PET-OMat-S (machine-learned potential) gives Ga4SbAs3 in P-43m a volume per atom of 25.4 A^3/atom.

rigid-ion Morse (force field) gives BaSr3Zr2O8 in Amm2 a volume per atom of 16.2 A^3/atom.

optB88-vdW gives BiSbSeTe$_{2}$ in P2/m a volume per atom of 33.4 A^3/atom.

PBEsol predicts that paratellurite (tellurium dioxide) has a volume per atom of 14.4 A^3/atom. In experiments on TeO2 (P41212), the volume is 14.66 Å³/atom (diffraction).